Formula  Symmetry  Theory  V/N [A^3/atom]  measured
Na3NO4 (trisodium orthonitrate)  Cm  r²SCAN  12  -
Ca2Pt2Cd  Immm  r2SCAN+rVV10  22  -
KPd3BiS2  R-3m  r²SCAN  24  -
RaPdHg  P-62m  r²SCAN  29  -
Rb4Ag2CdTe4  Amm2  r2SCAN+rVV10  37  -
Li2Be2Se3  R-3m  HSE06+D3  17  -
La2CuGe6  Amm2  r²SCAN  21  -
Y5Pt2  C2/c  r²SCAN  27  -
HgCdTe2  Ibam  r2SCAN+rVV10  33  -
NaVO2F2  P21  r²SCAN  13  volume = 12.96 Å³/atom (diffraction)
Sc2CoCu  Fm-3m  r2SCAN+rVV10  16  -
TiBeP  P-62m  r²SCAN  12  -
La3YSb2  P-4m2  r²SCAN  33  -
BaSrAu2Sb2  P-6m2  r2SCAN+rVV10  29  -
Na4In2H  Cmmm  r2SCAN+rVV10  23  -
Li2Mg2Ga5Al  P4/mmm  GGA-PBEsol  17  -
MgGa2Te4  I-42m  r2SCAN+rVV10  32  -
NaPd2Sb  Fm-3m  GGA-PBEsol  17  -
CaCoPt2Si2  Cmmm  r²SCAN  16  -
monoclinic europium(II) orthosilicate  -  r²SCAN  14  Eu2SiO4 (Pnma): volume = 14.10 Å³/atom (diffraction)
Ba2CaGa  Cmmm  r²SCAN  46  -
NaUO3 (sodium uranate(V))  Pnma  r²SCAN  14  volume = 14.14 Å³/atom (diffraction)
ZrBCl  P-3m1  optB86b-vdW  16  -
La3AlC  R3m  r²SCAN  28  -
Pt2Si  P-62m  r²SCAN  15  Pt2Si (I4/mmm): volume = 15.49 Å³/atom (diffraction)
HfSn2S6  P-31m  r2SCAN+rVV10  23  -
Sc2IrIn  P4/mmm  r²SCAN  20  -
CsCd5Tl4  P6mm  r²SCAN  32  -
LuPdZn  P-62m  r²SCAN  19  -
Ba2AgH6  Fm-3m  r²SCAN  15  -
Ag2TeO3 (silver(I) tellurite)  Cm  r²SCAN  15  Ag2TeO3 (P21/c): volume = 15.13 Å³/atom (diffraction)
Ag2PtBr6  P-3  r2SCAN+rVV10  28  -